Computed values

Compound  Space group  Case  Theory  Theoretical band gap [eV]  experiment
CuZnTe2  P3m1  (11-20) surface, 6.2 Å film  HSEsol  0.00  -
Ti2CrIr  Fm-3m  (110) surface, 6.4 Å film  PBEsol+DMFT  0.00  -
IrNi3  P4/mmm  (110) surface, 5.5 Å film  LDA  0.00  -
TiCrP  P-62m  -  optB88-vdW  0.00  -
Pt3Pb7  Im-3m  -  LDA  0.00  -
NiRe2O8 (nickel perrhenate)  P-3m1  nanosheet, 2 layers  vdW-DF2  1.81  -
NiCuAl  Cmcm  (010) surface, 11.7 Å film  N12  0.00  -
ecandrewsite (zinc metatitanate)  -  (10-11) surface, 8.4 Å film  HISS  5.33  bulk ZnTiO3 (R-3): band gap = 3.06 eV
BaWO4 (barium tungstate)  P21/m  (001) surface, 7.3 Å film  HSE06  4.08  -
Sr3Ca4Zn  P4/mmm  (110) surface, 11.0 Å film  HSE06  0.00  -
Pb4SnS3Se2  Cm  (010) surface, 8.4 Å film  vdW-DF-cx  1.18  -
Hg3S2Se  Cmc21  -  HSE06  0.27  -
In2AlN3  P-3m1  (10-10) surface, 13.6 Å film  r²SCAN+D3(BJ)  0.00  -
BeO (beryllium oxide)  P63/m  -  LDA  6.37  BeO (P63mc): band gap = 10.59 eV (ground-state structure, not zinc-blende)
monoclinic KO3Cl  -  -  mBJ  7.30  band gap = 8.0 eV (reflection and photoemission yield spectra)
Pd6Au5In  Immm  (001) surface, 12.5 Å film  PBEsol  0.00  -